Computed values

monoclinic H2FePO5 (space group C2/c), substitutional nickel on the iron site, 1 in 4 by DFT-LDA (remark: not the ground state; doubtful) => net spin moment of the cell 14 μB, largest spin moment on one atom 4.149 μB
tetragonal BaRhSbF (space group P4/nmm) by DFT (PBEsol) => volume 22 Å³/atom
trigonal TaPtS2Se2 (space group P3m1), substitutional niobium on the tantalum site, 1 in 4 by vdW-DF3-opt2 => density of states within about 0.4 eV of the Fermi level 0.323 states/eV per atom
SrYO (space group C2/m), (110) surface, 7.8 Å film by r2SCAN+D3(BJ)-ATM => density of states within about 0.2 eV of the Fermi level 0.773 states/eV per atom
D019 Ti3In by r2SCAN meta-GGA => density of states within about 0.4 eV of the Fermi level 1.129 states/eV per atom
anatase TiO2 (space group I41/amd), Ag substituting for Ti, 1 in 10 by HSE06 hybrid DFT => computed gap between filled and empty levels 1.645 eV, net spin moment of the cell 1 μB, largest spin moment on one atom 0.377 μB
orthorhombic MgHf2O5 (space group Cmcm) by r2SCAN meta-GGA => volume 13 Å³/atom
cubic PtGaGe (space group F-43m) by MACE-MPA-0 (machine-learned potential) => shear modulus (Hill average) 21.77 GPa, Young's modulus (Hill average) 60.85 GPa, elastic constant C11 119.0 GPa, elastic constant C12 88.85 GPa, elastic constant C44 27.88 GPa, Poisson's ratio (Hill average) 0.397
tetragonal Ba2Pd4AuGe3 (space group P-4m2), substitutional zinc on the gold site, 1 in 4 by DFT (PBEsol) => density of states within about 0.4 eV of the Fermi level 0.534 states/eV per atom
rhombohedral Ba6PdAu2Ag (space group R3) by DFT (PBEsol) => density of states within about 0.4 eV of the Fermi level 0.670 states/eV per atom
orthorhombic NiCu (space group Pnma) by DFT (PBEsol) => density of states within about 0.4 eV of the Fermi level 1.300 states/eV per atom, spin polarisation near the Fermi level -14.96 %, largest spin moment on one atom 0.185 μB
orthorhombic Cu2GeTe3 (space group Imm2) by MACE-MPA-0 (machine-learned potential) => volume 28 Å³/atom
Ti2MoSb (space group P4/mmm), Ta substituting for Ti, 1 in 16 by AM05 (remark: doubtful: it includes the strain energy of another functional's geometry) => substitution energy 0.7 eV
Hf2ZrTiPd4Ge8 (space group I4mm) by vdW-DF (remark: doubtful: it includes the strain energy of another functional's geometry) => energy of mixing from HfTiPd2Ge4 and HfZrPd2Ge4 in the P4mm structure 3.766 meV/atom
Sc2InS, (11-20) film, about 9 Å thick (on the ordered crystal's own axes), with Te for the outermost S by HSEsol => density of states within about 0.2 eV of the Fermi level 0.516 states/eV per atom
orthorhombic CaCl2 (space group Pnnm) by DFT (PBEsol) (remark: doubtful) => lattice constant a 6.279 Å; vs measured: a = 6.261, b = 6.429, c = 4.167 Å (298 K, X-ray powder diffraction, on the paper's own axes)
monoclinic ScAlNb2O8 (space group Cm) by MS-B86bl => computed widest gap near the Fermi level 3.599 eV, computed gap between filled and empty levels 3.599 eV
hexagonal YNiIn (space group P-62m) by r2SCAN meta-GGA => volume 20 Å³/atom
triclinic NbReS4 (space group P-1), two-dimensional crystal, 2 layers by r2SCAN+D3(BJ) => mean distance to the nearest neighbour 2.397 Å, height between the outermost atoms 9.620 Å, mean spacing of the layers 6.131 Å
NiAl (space group P-3m1), Ga substituting for Al (next to 9 Al and 3 Ni), 1 in 27 by TM => density of states within about 0.4 eV of the Fermi level 0.937 states/eV per atom
MgYPdAu, slab model of the (110) surface, about 12 Å thick, with Ag for the outermost Au by r2SCAN meta-GGA => work function 3.4 eV
tetragonal Sc2NbZn(110) slab (space group P4/mmm), 8.7 Å film by SevenNet-l3i5 (machine-learned potential) => surface energy 0.6 J/m2
Zr5In2Sn (space group I4/mcm), Ge substituting for In, 1 in 8 by HSE06 hybrid DFT => substitution energy -1.7 eV
tetragonal AgAlGeS4 (space group I-4), neutral sulfur-site vacancy, 35-atom cell, from the pure elements by r2SCAN meta-GGA => defect formation energy 2.4 eV
orthorhombic La3AgN (space group Cmcm), neutral nitrogen self-interstitial, 30-atom cell, from the pure elements by PET-OMAD-S (machine-learned potential) (remark: doubtful) => defect formation energy -1.8 eV
monoclinic Ge7C (space group Pm) by GFN1-xTB (tight binding) => density of states within about 0.4 eV of the Fermi level 0.120 states/eV per atom
WRh8, (110) film, about 11 Å thick ({100} on the underlying cubic axes), with Co for the outermost Rh by DFT-LDA => net moment 0.5 μB/atom
trigonal AsTe2 (space group P-3m1) by PBEsol+D3(BJ) (remark: doubtful) => mean Fermi velocity 9.363 10⁵ m/s
monoclinic ordered BeCu2Sn0.5Ge0.5S4 (space group C2) by r2SCAN meta-GGA (remark: doubtful) => mean electron mass 0.27 m_e
monoclinic ordered MgSn0.5Ge1.5O3 (space group Cm) by DFT (PBEsol) (remark: doubtful: the cell and its end members may not have kept one structure) => energy of mixing from MgSn2O3 and MgGe2O3 in the C2/m structure 12.34 meV/atom
tetragonal WPd7 (space group I4/mmm), substitutional copper on the palladium site (next to 8 Pd and 4 W), 3.57% Cu by r2SCAN+SOC => density of states within about 0.4 eV of the Fermi level 0.750 states/eV per atom
tetragonal Y3Co2Ni(110) slab (space group P4/mmm), 9.4 Å film by HSE12s => density of states within about 0.2 eV of the Fermi level 0.495 states/eV per atom, spin polarisation near the Fermi level 27.09 %, largest spin moment on one atom 1.935 μB